ordered HgS₀.₅Se₀.₅ [P4̄m2], +0.5% biaxial strain in the (001) plane by DFT-r2SCAN (remark: doubtful: it includes the strain energy of another functional's geometry) → total energy per atom referenced to zero strain 0.786 meV/atom
SbGaAl₂N₄ [Pm] by DFT-r2SCAN (remark: doubtful: it includes the strain energy of another functional's geometry) → E_f -0.58 eV atom⁻¹
Heusler TiCo2Mn [Fm-3m] by DFT-r2SCAN (remark: doubtful) → bulk modulus K 167 GPa
RbCuTe [P4/nmm], +1% biaxial strain in the (001) plane, other dimensions held by DFT-HSE06 → theoretical electronic band gap 1.16 eV
TiSi₃O₈ [P3m1], +2.4% uniaxial strain along [1-100] by DFT-HSE06 → theoretical electronic band gap 6.03 eV
C15 CaAl₂ by PET-OMat-S (machine-learned potential) → V/N 21.5 Å3/atom; vs experiment: volume = 21.49 Å³/atom (diffraction)
YScGaN₃ [P3m1] by DFT-PBEsol → harmonic mean of the directional hole effective masses 0.610 m_0, G_VRH 80.41 GPa, E_VRH 212.1 GPa, C11 347.2 GPa, C12 140.2 GPa
SrAl₂TiO₆ [R32] by DFT-r2SCAN → lattice constant a 5.193 angstrom, lattice constant c 12.94 angstrom, ρ_calc 4.707 g cm⁻³, average nearest-neighbor distance 1.909 angstrom, shortest Ti–X distance (X in the first shell) 1.911 angstrom, maximum distance from Ti to its first-shell neighbors 1.911 angstrom